Simulation summary

Formula & Space group & Case & Theory & B0 [GPa] & expt. \\
\hline
hexagonal CdS & P63mc & lattice parameters set to CdSe values & PET-OMat-S (machine-learned potential) & 27 & unstrained CdS (P63mc): bulk modulus 60.7 GPa \\
hexagonal WMoTe4 & P-6m2 & - & r²SCAN+rVV10 & 40 & - \\
rock-salt ScSb & - & - & RPBE & 61 & bulk modulus 58 GPa \\
Al3AsSb2 & I-4m2 & - & PET-MAD-S 1.6 (machine-learned potential) & 55 & - \\
tetragonal TlAlSe2 & I4/mcm & lattice parameters set to TlGaSe2 values & LDA & 39 & - \\
IrNi3SiGe3 & Pm & - & MACE-MPA-0 (machine-learned potential) & 141 & - \\
tetragonal Na2MgZnAs2 & P-4m2 & - & LDA & 43 & - \\
trigonal SnGe2S3 & P3m1 & - & PBEsol & 52 & - \\
trigonal Cd3Zn3SSe5 & P3m1 & - & PBE & 51 & - \\
cubic In3GaSb4 & P-43m & - & MACE-MPA-0+D3(BJ) (machine-learned potential) & 47 & - \\
trigonal Cu4S3Se & P3m1 & - & MACE-MPA-0 (machine-learned potential) & 71 & - \\
Zr10AlGaSb6 & P-31m & - & PET-MAD-S 1.6 (machine-learned potential) & 102 & - \\
cubic Ni & Fm-3m & - & r2SCAN & 220 & bulk modulus 186 GPa \\
hcp Fe & - & - & PBEsol & 332 & Fe (bcc, Im-3m): bulk modulus 160 GPa \\
rhombohedral Sb2S3 & R-3m & - & LDA & 57 & Sb2S3 (Pnma): bulk modulus 27.2 GPa (300 K, synchrotron powder XRD) \\
monoclinic Ru2CoNiSi8 & P2/m & - & PET-OMat-S (machine-learned potential) & 157 & - \\
PtPd5Si3 & Amm2 & - & PET-OMat-S (machine-learned potential) & 178 & - \\
PbZnSSe & R3m & - & PET-OMat-S (machine-learned potential) & 39 & - \\
orthorhombic IrNi2Si6 & Immm & - & PET-OMat-S (machine-learned potential) & 163 & - \\
cubic CsTlI3 & Pm-3m & - & PBE & 13 & - \\
hexagonal SiSn & P63mc & - & SevenNet-l3i5 (machine-learned potential) & 50 & - \\
tetragonal Ba2SnPbO6 & P4/mmm & - & MACE-MPA-0 (machine-learned potential) & 113 & - \\
Nb4CdAlC2 & P-6m2 & - & MACE-MPA-0 (machine-learned potential) & 140 & - \\
NiAgRu2 & P4mm & - & SevenNet-0 (machine-learned potential) & 190 & - \\
KYSi2O6 & I-42m & - & MACE-MPA-0+D3(BJ) (machine-learned potential) & 228 & - \\
cubic TiNiGe & F-43m & lattice parameters set to TiNiSn values & SevenNet-0+D3(BJ) (machine-learned potential) & 77 & - \\
monoclinic Li4GeCS6 & Cm & - & PBE & 25 & - \\
ScTaO4 & Pnc2 & - & MACE-MPA-0 (machine-learned potential) & 161 & - \\
trigonal Se & P3221 & - & PBE+D3(BJ) & 29 & bulk modulus 9.1 GPa (hexagonal, 298 K) \\
face-centered cubic Pd & - & - & PBEsol & 205 & bulk modulus 189 GPa (isothermal) \\
rhombohedral Ti2RuFeO6 & R3 & - & CHGNet 0.3.0 (machine-learned potential) & 142 & - \\
rhombohedral CdPtH6 & R-3 & - & SevenNet-l3i5 (machine-learned potential) & 19 & - \\